DFT results

## Sr₂Ag₂AsBi (P3m1, trigonal)
OFR2 results
formation energy: -0.73 eV per atom

## AuAlSn (Pmmn), 2 + 2 superlattice
HSE results
remark: doubtful: it includes the strain energy of another functional's geometry
formation energy: -0.22 eV per atom

## ScInO3 (R3c)
r²SCAN results
formation energy: -2.84 eV per atom

## Sc₂SbS (R3̄m, rhombohedral)
r²SCAN results
formation energy: -1.58 eV per atom

## Y₂SnGe (C2/m, monoclinic), 4 + 4 superlattice
PET-MAD-S 1.6 (machine-learned potential) results
formation energy: -0.91 eV per atom

## Mn₂N (Pnnm, orthorhombic)
GGA-PBEsol results
formation energy: -0.43 eV per atom

## VCoIrSi₃ (R3m, rhombohedral), 1 + 1 superlattice
RPA@r2SCAN results
formation energy: -0.35 eV per atom

## CaAuZn (Pnma, orthorhombic)
r²SCAN results
formation energy: -0.66 eV per atom

## RbAlS₂ (Ama2, orthorhombic)
PET-OMat-S (machine-learned potential) results
formation energy: -1.31 eV per atom

## Pt₁₀SnPb (Pmma, orthorhombic), 2 + 2 superlattice
GGA-PBEsol results
formation energy: -0.11 eV per atom

## IrSn2 (Fm-3m)
GGA-PBEsol results
formation energy: -0.32 eV per atom

## chalcopyrite-type CuPN₂
RPA@r2SCAN results
formation energy: -0.20 eV per atom

## WPt₄ (I4/m, tetragonal)
r²SCAN results
formation energy: -0.27 eV per atom

## MgCdY₆Al₄ (P4/mmm, tetragonal), 1 + 1 superlattice
PET-OMat-S (machine-learned potential) results
formation energy: -0.37 eV per atom

## Co₂C (Pnnm, orthorhombic)
HSE results
formation energy: 0.60 eV per atom
observed: formation enthalpy 4 kcal/mol (orthorhombic, 298 K)

## Rb₂SrCaAsP (Pm, monoclinic), 2 + 2 superlattice
PET-OMat-S (machine-learned potential) results
formation energy: -0.77 eV per atom

## rock-salt InP
LDA results
formation energy: -0.03 eV per atom
observed: InP (F-43m): formation enthalpy -75 kJ/mol (298 K, thermochemical tables)

## Sr₂Mg₄CuAu (C2/m, monoclinic), 2 + 2 superlattice
PET-MAD-S 1.6 (machine-learned potential) results
formation energy: -0.30 eV per atom

## Ca2Al2Ga2SnGe (Cmm2), 2 + 2 superlattice
vdW-DF2 results
formation energy: -0.25 eV per atom

## NbIr3 (P63/mmc)
LDA results
remark: doubtful: it includes the strain energy of another functional's geometry
formation energy: -0.61 eV per atom

## MoP (Pnma, orthorhombic)
PET-OMAD-S (machine-learned potential) results
formation energy: -0.67 eV per atom

## SrLaAu₄Sn₄ (P4mm, tetragonal), 1 + 1 superlattice
r²SCAN results
formation energy: -0.63 eV per atom

## Cd₂Ti₄SiC (P2/m, monoclinic), 1 + 1 superlattice
LAK results
remark: doubtful: it includes the strain energy of another functional's geometry
formation energy: -0.26 eV per atom

## Pd₆SeS (Amm2, orthorhombic), 1 + 1 superlattice
GGA-PBEsol results
formation energy: -0.21 eV per atom

## LuTaN₂ (P6₃/mmc, hexagonal)
LDA results
remark: doubtful: it includes the strain energy of another functional's geometry
formation energy: -1.91 eV per atom

## Sc₂HfTl (P4/mmm, tetragonal)
PET-OMat-S (machine-learned potential) results
formation energy: -0.15 eV per atom

## CoPd₃ (P6₃/mmc, hexagonal)
SevenNet-l3i5 (machine-learned potential) results
formation energy: 0.04 eV per atom

## Mg2TiNb2In (Amm2), 1 + 1 superlattice
r²SCAN results
remark: doubtful: it includes the strain energy of another functional's geometry
formation energy: 0.16 eV per atom

## CaPbTl₂Se₂Br₂ (R3m, rhombohedral), 1 + 1 superlattice
r2SCAN+rVV10 results
formation energy: -1.26 eV per atom

## TaAlSi (Pmn2₁, orthorhombic), 2 + 2 superlattice
optB86b-vdW results
remark: doubtful: it includes the strain energy of another functional's geometry
formation energy: -0.23 eV per atom

## Zr₄Ag (I4/mmm, tetragonal)
MACE-MPA-0 (machine-learned potential) results
formation energy: -0.04 eV per atom

## TiNbAl₂ (P4/mmm, tetragonal), 1 + 1 superlattice
BEEF-vdW results
formation energy: -0.37 eV per atom